With GGA-PBEsol, we obtain for Y3NiLi2Al3 (P-62m, hexagonal) a magnetization M of 0.04 μ_B/atom. With r²SCAN, we obtain for Ba2Au2CoO2Se2 (I4/mmm, tetragonal) a magnetization M of 0.33 μ_B/atom. Calculations on SrVZnF6 (P312, trigonal) with TASK yield a magnetization M of 0.33 μ_B/atom. With optB88-vdW, we obtain for CaReF6 (R-3, rhombohedral) a magnetization M of 0.38 μ_B/atom. With HSE, we obtain for Rb3Cr3TeS5 (Cm, monoclinic) a magnetization M of 0.75 μ_B/atom. Calculations on TaVPt6 (Cmmm) (+2.4% biaxial strain in the (001) plane, other dimensions held) with r²SCAN+D3(BJ) yield a magnetization M of 0.16 μ_B/atom. Calculations on TaCo2Ga (Fm-3m, cubic) (-2.4% biaxial strain in the (001) plane) with DFT-LDA yield a magnetization M of 0.27 μ_B/atom. Calculations on CaCrBr5Cl (P1) with HSE yield a magnetization M of 0.25 μ_B/atom. With DFT-LDA, we obtain for MnGa (P2_13, cubic) a magnetization M of 1.48 μ_B/atom. With HSE, we obtain for quaternary Heusler MnCoNiSn (F-43m, cubic) (+1% biaxial strain in the (001) plane, other dimensions held) a magnetization M of 1.52 μ_B/atom. Measurements on unstrained MnCoNiSn (F-43m) find a saturation moment per atom of 1.2 μB (5 K, magnetisation isotherm to 50 kOe). With HISS, we obtain for V2CrW3Pt6 (C2/m, monoclinic) (remark: not the ground state) a magnetization M of 0.45 μ_B/atom. Calculations on VFeCoSi (F-43m) with DFT-LDA yield a magnetization M of 0.46 μ_B/atom. Measurements on VFeCoSi (alloy, Fm-3m) find a saturation moment per atom of 0.525 μB (film, 10 K, saturation magnetisation). With HSEsol, we obtain for Rb2VI3F (Immm, orthorhombic) a magnetization M of 0.43 μ_B/atom. Calculations on TiNi2Si2 (P4/mbm, tetragonal) with DFT-LDA yield a magnetization M of 0.00 μ_B/atom. With r²SCAN+rVV10, we obtain for MoVSe4 (P-6m2) a magnetization M of 0.17 μ_B/atom. Calculations on ZrIrCoAl (F-43m, cubic) (+1.2% biaxial strain in the (001) plane) with GGA-PBEsol yield a magnetization M of 0.25 μ_B/atom. Calculations on Ti (Pm-3n, cubic) with GGA-PBEsol yield a magnetization M of 0.36 μ_B/atom. Calculations on Ni2Si (Fm-3m) (on the lattice of Ir2Si) with HSE yield a magnetization M of 0.00 μ_B/atom. With HSE, we obtain for CrTiSi3C5 (P3m1, trigonal) a magnetization M of 0.20 μ_B/atom. With r²SCAN, we obtain for MnVCo6Si4 (C2/m) a magnetization M of 0.83 μ_B/atom. Calculations on L21 MnCo2Al (+0.8% biaxial strain in the (001) plane) with HSE yield a magnetization M of 1.84 μ_B/atom. Experiment gives unstrained MnCo2Al (Fm-3m) a saturation moment per atom of 1 μB. Calculations on MnRh (Pm-3m, cubic) (+2.4% biaxial strain in the (110) plane, other dimensions held) with PBEsol+SOC yield a magnetization M of 2.05 μ_B/atom. Calculations on AgCuV2O4 (P-6m2) with AM05+SOC yield a magnetization M of 0.08 μ_B/atom. Calculations on BaNiBiO6 (P312, trigonal) with GGA-PBEsol yield a magnetization M of 0.11 μ_B/atom.